Calculated properties

* CrAl3O6 [R3]: PBE+U ΔHf -3.15 eV/atom
* InLiO6Sn2 [#25]: PBEsol ΔHf -1.58 eV/atom
* AgAuSSe [R3m]: LDA ΔHf 0.11 eV/atom
* TeZn [#160]: LDA ΔHf -0.40 eV/atom [observed: TeZn (zincblende, F-43m): formation enthalpy = -119.2 kJ/mol, or -0.6177 eV/atom (298 K)]
* cubic O3PbTi [#221], starting symmetry: Pmmm: PBE ΔHf -2.31 eV/atom [observed: O3PbTi (macedonite, P4mm): formation enthalpy = -1198.7 kJ/mol (298.15 K)]
* epsilon-O5PV [#9]: PBEsol ΔHf -2.34 eV/atom [observed: O5PV (phase not stated): formation enthalpy = -1658.5 kJ/mol (298 K)]
* BInNP [#160]: PBE+D3 ΔHf -0.21 eV/atom
* Se7Sn2TeW2 [#156]: PBE (remark: doubtful: it includes the strain energy of another functional's geometry) ΔHf -0.16 eV/atom
* GaN7Sc6 [#166]: PET-OMAD-S (machine-learned potential) ΔHf -1.82 eV/atom
* CrMnAs2 [Pmc21]: PBEsol ΔHf -0.26 eV/atom
* VCr3C4 [Pmmm]: PBE ΔHf -0.05 eV/atom
* CKPTi2 [#99]: PET-OMAD-S (machine-learned potential) ΔHf -0.44 eV/atom
* AgCoNiTi [#99]: r2SCAN (remark: doubtful: it includes the strain energy of another functional's geometry) ΔHf -0.10 eV/atom
* L12 AgPt3 [#221]: PBEsol ΔHf 0.03 eV/atom
* In3AlO6 [Cm]: PBEsol ΔHf -1.83 eV/atom
* B2CoMn [#31]: LDA (remark: doubtful: it includes the strain energy of another functional's geometry) ΔHf -0.48 eV/atom
* InMo3 [#225]: PET-MAD-S 1.6 (machine-learned potential) ΔHf 0.34 eV/atom
* OSeTa [#31]: PBEsol ΔHf -1.43 eV/atom
* SbTi [#216]: PBEsol ΔHf 0.31 eV/atom [observed: SbTi (P63/mmc): formation enthalpy = -127 kJ/mol (give or take 0.025, at 298 K, by direct synthesis calorimetry)]
* WNbS2Se2 [P3m1]: PBE+D3(BJ) ΔHf -0.87 eV/atom
* ordered W0.25Mo0.75S2 [#44]: rev-vdW-DF2 ΔHf -1.02 eV/atom
* O6Pb2TiZr [#25], relaxed from a Pmm2 structure: PBE (remark: doubtful: it includes the strain energy of another functional's geometry) ΔHf -2.37 eV/atom
* NaNbO6W [#74]: PBEsol ΔHf -2.34 eV/atom
* HfN2V [#187]: PBEsol ΔHf -1.41 eV/atom